Simulation summary

1. MoSTe (space group Cm), 2D slab, 3L: LDA (remark: doubtful) ionization potential 5.59 eV
2. (001)-oriented BiPO4 surface (space group Cmcm), 7.2 Å slab: HSE06@PBE ionization potential 8.17 eV
3. ordered W0.5Mo0.5Te2 (space group C2/m), 2D slab, 2L: GGA-PBE ionization potential 4.73 eV
4. Hf2SnS6, sheet: GGA-PBEsol ionization potential 6.49 eV
5. SnPtS4, sheet: r²SCAN ionization potential 6.40 eV
6. 1T-SnSSe, 2D slab, 1 ML: HSE06 (remark: doubtful) ionization potential 6.83 eV
7. (11-20)-oriented CdAs2O6 surface (space group P-31m), 9.8 Å slab: GGA-PBEsol ionization potential 7.67 eV
8. α-SnSe (space group Pnma), 2D slab, 2L: LDA ionization potential 4.61 eV [lab value: SnSe (orthorhombic (GeS-type, Pnma)): ionisation energy = 4.92 eV ((100) face, XPS secondary cut-off)]